Calculated properties

## scheelite-type lead molybdate, constrained to the BaMoO$_4$ lattice
LDA results
calculated smallest direct gap: 3.047 eV

## rock-salt NaCl (Fm-3m), at 2 GPa
GW (G₀W₀@PBE) results
calculated smallest direct gap: 8.331 eV
expt.: NaCl (rock-salt, Fm-3m) at ambient pressure: band gap 8.5 eV (approximate)

## cubic boron arsenide, at p = 16 GPa
GFN1-xTB (tight binding) results
calculated smallest direct gap: 3.778 eV
expt.: BAs (F-43m) at ambient pressure: smallest direct gap 4.12 eV (298 K, ellipsometry)

## zinc-blende aluminum arsenide, biaxial ε$_∥$ = +2%, (111) plane
B3LYP results
calculated smallest direct gap: 2.969 eV
expt.: unstrained AlAs (F-43m): smallest direct gap 3.01 eV (300 K)

## ordered Mg$_{0.5}$Zn$_{0.5}$O (P$\bar{4}$m2)
GW (G₀W₀@PBE) results
calculated smallest direct gap: 3.766 eV
expt.: Mg0.5Zn0.5O (alloy, P63mc): band gap 4.5 eV (film)

## ordered Ga$_{0.5}$In$_{0.5}$P (P3m1)
PBE0@PBE results
calculated smallest direct gap: 2.067 eV
expt.: Ga0.5In0.5P (alloy, F-43m): band gap 1.9 eV (298 K, direct, disordered, lattice-matched to GaAs, spectroscopic ellipsometry)

## ordered Cd$_{0.5}$Zn$_{0.5}$Se (P3m1)
HSE06 results
calculated smallest direct gap: 1.792 eV
expt.: Cd0.5Zn0.5Se (alloy, F-43m): band gap 2.1 eV (experimental value quoted from Adachi's 2009 compilation)

## ordered Ga$_{0.5}$In$_{0.5}$N (I$\bar{4}$2d), constrained to the ScInN$_2$ lattice
PBE0 results
calculated smallest direct gap: 1.591 eV
expt.: Ga0.5In0.5N (alloy, wurtzite, P63mc): band gap 1.75 eV (film, 295 K, optical absorption)

## pyrite FeS2 (Pa-3)
PBE results
calculated smallest direct gap: 0.454 eV

## Al2 N3 Sc1 (P3m1), +2% [0001] uniaxial strain
PBE0 results
calculated smallest direct gap: 5.056 eV

## α-magnesium antimonide
PBE results
calculated smallest direct gap: 1.097 eV

## Al1 Ga1 O3 (R3m), under biaxial strain of +1% in the (0001) plane, other dimensions fixed
HSE06@PBE results
calculated smallest direct gap: 3.501 eV
expt.: Al1 Ga1 O3 (alloy, R-3c): band gap 6.45 eV (film, XPS energy-loss onset)

## GaAl2As3 (I-4m2)
HSE06@PBE results
calculated smallest direct gap: 2.007 eV

## antifluorite Li2Se (Fm-3m)
GLLB-SC results
calculated smallest direct gap: 5.867 eV

## platinum(II) sulfide (P4$_2$/mmc), under biaxial strain of -4.5% in the (001) plane, other dimensions fixed
HSE06@PBE results
calculated smallest direct gap: 1.704 eV
expt.: unstrained PtS (P42/mmc): band gap 0.64 eV (thermal gap)

## Be1 Cd1 S1 Se1 (P3m1), biaxial ε$_∥$ = -1.5%, (0001) plane
GLLB-SC results
calculated smallest direct gap: 1.916 eV